Simulation summary

Experiment gives GaCuO2 (R-3m) a volume of 11.32 Å³/atom (diffraction). When monoclinic GaCuO2 [C2/m, No. 12] is calculated with PET-MAD-S 1.6 (machine-learned potential), the volume per atom is 10.9 Å³/atom.
When trigonal AlBP2 [P3m1, No. 156] (+2% strain applied along the [11-20] axis) is calculated with DFT (r2SCAN), the lattice constant a is 3.515 Å, the c-axis length is 5.974 Å, the mass density is 2.561 g/cc, the average nearest-neighbour interatomic distance is 2.086 Å, the shortest Al–neighbor distance in the first coordination shell is 2.265 Å and the distance from aluminum to the furthest atom in its first coordination sphere is 2.374 Å.
When TiTaAlN [P-6m2] is calculated with MS-B86bl, the volume per atom is 13.5 Å³/atom.
We ran DFT (PBEsol) on orthorhombic ReIr5 [Cmmm, No. 65] (+3% equibiaxial strain in (001)) and found that its volume per atom is 14.6 Å³/atom.
We ran DFT (r2SCAN) on Cs3La3Te5S [Cm] and found that its average electronic part of the relative permittivity is 5.262 and its long-wavelength refractive index n∞ averaged over polarisation directions is 2.294.
When TiSnS4 [P3m1] (-3% biaxial strain in the (0001) plane) is calculated with rVV10, the frequency of the lowest Γ-point optical mode (negative values denote imaginary frequencies) is 22.80 cm-1.
We ran DFT (PBEsol) on GeSi4 [I-4m2] (at 1 GPa) and found that its volume per atom is 20.3 Å³/atom.
When tetragonal LaCoNiAs2 [I-4m2, No. 119] is calculated with MACE-MPA-0 (machine-learned potential), the frequency of the lowest Γ-point optical mode (negative values denote imaginary frequencies) is 33.67 cm-1.
We ran hybrid DFT (HSE06) on tetragonal BaAgSeF [P4/nmm, No. 129] (+3% strain applied along the [100] axis) and found that its theoretical energy band gap is 2.14 eV.
When ZrTiSe2Te2 [P3m1] (-1% uniaxial strain along [11-20]) is calculated with rVV10 (remark: without LO-TO splitting), the maximum zone-center phonon frequency (no LO-TO splitting) is 264 cm-1.
When Mg2SnSiN4 [I-42m] (at 4 GPa) is calculated with DD-RSH-CAM, the theoretical smallest direct gap is 4.026 eV.
We ran PET-OMat-S (machine-learned potential) on trigonal ordered Rb0.5Na0.5CuSe [P-3m1, No. 164] and found that its volume per atom is 23.5 Å³/atom.
When PtAlSn [F-43m] is calculated with DFT (PBEsol), the frequency of the lowest Γ-point optical mode (negative values denote imaginary frequencies) is 165.6 cm-1, the λ is 0.414 and the electron MFP at room temperature is 12.03 nm.
In the lab, Ba3SiSe5 (orthorhombic, Pnma) shows a band gap of 2.58 eV. When tetragonal Ba3SiSe5 [I4/mcm, No. 140] is calculated with DFT-LDA, the theoretical smallest direct gap is 1.461 eV.
We ran WC on Mo2GeSi3 [P4/nmm] and found that its DOS near EF (about ±0.4 eV) is 0.146 states/eV per atom.
We ran HISS+SOC on rhombohedral ordered AlAs0.8Sb0.2 [R3m, No. 160] (lattice fixed to that of Ga5As4Sb) and found that its theoretical smallest direct gap is 1.845 eV.
When rhombohedral LaCu2Al [R-3m, No. 166] is calculated with DFT (PBEsol), the ΔEf is -0.30 eV atom⁻¹.
When monoclinic Y2SiC2N6 [C2/m, No. 12] is calculated with PET-OMat-S (machine-learned potential) (remark: doubtful: the cell and its end members may not have kept one structure), the mixing enthalpy with respect to C2/m Y2C3N6 and C2/m Y2Si3N6 is 251.2 meV atom⁻¹.
When orthorhombic Ca3SnSe4 [Cmmm, No. 65] is calculated with DFT-LDA (remark: doubtful: it includes the strain energy of another functional's geometry), the ΔEf is -1.64 eV atom⁻¹.
We ran evGW@r2SCAN on AuC2N3 [Cmcm] (-1.2% biaxial strain in the (001) plane) and found that its theoretical smallest direct gap is 4.739 eV.
We ran DFT (PBEsol) on orthorhombic CuBSSe [I2_12_12_1, No. 24] (remark: without LO-TO splitting) and found that its maximum zone-center phonon frequency (no LO-TO splitting) is 638 cm-1.
When tetragonal Mg4LaAg [P4/mmm, No. 123] is calculated with MACE-MPA-0 (machine-learned potential), the C44 is 33.12 GPa, the ν (Hill average) is 0.299, the longitudinal wave velocity of the polycrystalline aggregate is 4.048 km/s, the transverse elastic wave velocity in the polycrystal is 2.168 km/s and the θD^el is 249.2 K.
When tetragonal Ag4Se3 [I4_1/amd, No. 141] is calculated with hybrid DFT (HSE06), the theoretical energy band gap is 0.00 eV.
As measured, Sc2Si2O7 (C2/m) has a volume of 11.47 Å³/atom (diffraction). When thortveitite (Sc2Si2O7) [C2/m] is calculated with MACE-MPA-0+D3(BJ) (machine-learned potential), the volume per atom is 11.7 Å³/atom.
We ran DFT (r2SCAN) on rhombohedral BaZnO2 [R-3m, No. 166] and found that its ΔEf is -2.13 eV atom⁻¹.
We ran HSE12s on orthorhombic W2IrNi [Pmm2, No. 25] and found that its theoretical energy band gap is 0.00 eV.
When tetragonal La2NbAsO8 [I-4m2, No. 119] is calculated with DFT (r2SCAN), the frequency of the lowest Γ-point optical mode (negative values denote imaginary frequencies) is 81.80 cm-1, the average electronic part of the relative permittivity is 3.564, the long-wavelength refractive index n∞ averaged over polarisation directions is 1.888 and the birefringence Δn (ne − no) is 0.150.
We ran DFT (PBEsol) on Zr4B2SnGe [P-6m2] and found that its bulk modulus B is 124 GPa.
When orthorhombic K2PdSe2 [Immm, No. 71] is calculated with DFT (r2SCAN), the lattice constant a is 3.770 Å, the cell length b is 7.428 Å, the c-axis length is 9.680 Å, the mass density is 4.197 g/cc, the average nearest-neighbour interatomic distance is 2.845 Å and the average distance between Se and its 2 nearest neighbours is 2.499 Å.
When CaZrIr2Al [I-4m2] is calculated with DFT (PBEsol), the basal-plane ρλ is 20.77 10⁻¹⁶ Ω m², the (ρλ)_c is 14.19 10⁻¹⁶ Ω m², the ν (Hill average) is 0.377, the longitudinal wave velocity of the polycrystalline aggregate is 4.373 km/s, the transverse elastic wave velocity in the polycrystal is 1.942 km/s and the θD^el is 241.1 K.
When rhombohedral CdIrF6 [R-3, No. 148] is calculated with hybrid DFT (HSE06), the volume per atom is 15.2 Å³/atom.
When tetragonal Ti2AlAg [P4/mmm, No. 123] is calculated with N12, the theoretical energy band gap is 0.00 eV.